Task: estimate the SevenNet-l3i5 (machine-learned potential) result for Y4CSn2 in I4/mmm.
Answer: lowest ω_opt(Γ) (< 0 if imaginary) 66.69 cm^-1

Task: estimate the r²SCAN+D3(BJ) result for a sheet of 4H-PbI2 in P63mc (2 layers).
Answer: calculated lowest direct band-gap energy E_dir 2.903 eV
Experimentally, PbI2 (P63mc) has an optical gap of 2.58 eV (nanostructure, 3 layers, 3 nm, 4 K, exciton photoluminescence peak wavelength).

Q: What does WC give for MgAgPdZn in Pmmm?
A: The DOS near EF (about ±0.4 eV) is 0.335 states/eV per atom.

Task: estimate the HSE06+D3 result for an ultrathin sheet of La2SeF2Cl2 in R-3m (2-layer).
Answer: calculated lowest direct band-gap energy E_dir 3.758 eV and directionally averaged hole effective mass (harmonic mean) 0.592 m_0

Q: What does mBEEF give for LaIrGe(11-20) surface in P63/mmc (film thickness 8.5 Å) (remark: doubtful: it includes the strain energy of another functional's geometry)?
A: The surface energy is 1.21 J m-2.

Q: What does r²SCANh give for ordered Hf0.5Zr0.5O2 in Pmn21?
A: The strong optical absorption onset E_onset at 10 μm⁻¹ is 6.082 eV, the R(589 nm) is 15.36 %, the n at 589 nm is 2.289, the extinction coefficient κ (λ = 589 nm) is 0.000, the n at 193 nm is 3.143 and the extinction coefficient κ (λ = 193 nm) is 0.320.

Q: What does r²SCAN+D3(BJ) give for WRh8 in I4/mmm?
A: The DOS near EF (about ±0.2 eV) is 0.906 states/eV per atom.

Q: What does DFT-PBEsol give for UBiTe(101) surface in P4/nmm (film thickness 7.8 Å)?
A: The work function is 4.27 eV.

Task: estimate the DFT-PBEsol result for K4AgAu3Zr2S8 in C2.
Answer: crystallographic density Dx 4.779 g/cm3, mean nearest-neighbour distance 2.657 Å, lattice parameter a 11.77 Å, length of lattice vector b 11.85 Å, unit cell dimension c 7.089 Å and β (conventional cell) 114.5 °

Task: estimate the DFT-HSE06 result for ordered Cd0.2Zn0.8Te(010) surface in Cm (film thickness 4.3 Å).
Answer: ionisation energy 5.91 eV

Q: What does DFT-r2SCAN give for InSeO3F(001) surface in P-1 (film thickness 13.1 Å)?
A: The ionisation energy is 7.28 eV.

Task: estimate the DFT-r2SCAN result for LaOs2GaCuC in P4mm.
Answer: V/N 15.7 A^3/atom

Task: estimate the DFT-PBEsol result for Hf2CuSi4(001) surface in Cmcm (film thickness 7.3 Å).
Answer: DOS near EF (about ±0.2 eV) 0.452 states/eV per atom

Task: estimate the DFT-r2SCAN result for a neutral Be vacancy defect (12-fold site) in Be17Ta2 in R-3m (38-atom host supercell, Ta-rich regime).
Answer: formation enthalpy 1.62 eV

Q: What does DFT-r2SCAN give for a vanadium-for-Cr substitution in CrPd3Au2 in P2/m (substituted fraction x = 1/4) (remark: doubtful: it includes the strain energy of another functional's geometry)?
A: The substitution energy is -0.44 eV.

Q: What does r²SCAN+D3(BJ) give for a Si-for-Ga substitution (5-fold site) in SrPtGa3 in C2/c (substituted fraction x = 1/18)?
A: The DOS near EF (about ±0.4 eV) is 0.298 states/eV per atom.

Task: estimate the DFT-PBEsol result for the (10-10) surface of CePtIn in P-62m (19.5 Å film).
Answer: mean nearest-neighbour distance 2.844 Å, slab thickness d between the centres of the outermost atoms 17.95 Å and closest atom–atom distance 2.733 Å

Q: What does DFT-PBEsol give for L12 Pd3Ag(111) surface (film thickness 4.5 Å) (remark: doubtful)?
A: The DOS near EF (about ±0.2 eV) is 1.461 states/eV per atom.

Task: estimate the DFT-HSE06 result for the (010) surface of Li3OsO4 in C2/m (5.8 Å film) (remark: not the ground state; doubtful).
Answer: ionisation energy 5.82 eV

Q: What does SOGGA give for a neutral C interstitial in Ta3S2 in I4/mmm (25-atom simulation cell, with respect to the elemental phases) (remark: doubtful: it includes the strain energy of another functional's geometry)?
A: The formation enthalpy is 1.64 eV.

Q: What does rev-vdW-DF2 give for Ti3IrO in Cmcm?
A: The DOS near EF (about ±0.4 eV) is 0.684 states/eV per atom.

Q: What does DFT-PBEsol give for a (101)-cut slab of Fe4CoSi (around 11 Å in thickness, indices relative to the ordered structure's axes)?
A: The DOS near EF (about ±0.2 eV) is 0.708 states/eV per atom, the electron spin polarization in an energy window around EF is -21.10 % and the largest single-site spin moment (m_max) is 2.950 μB.

Q: What does DFT-r2SCAN give for La4AlIn3Se8 in Cm?
A: The average electron effective mass is 0.87 m_0.

Q: What does vdW-DF give for a neutral Cs vacancy defect in Cs2SiH6 in Fm-3m (36-atom supercell)?
A: The calculated maximum gap around the Fermi energy is 2.741 eV and the calculated E_gap (HOMO-LUMO) is 0.000 eV.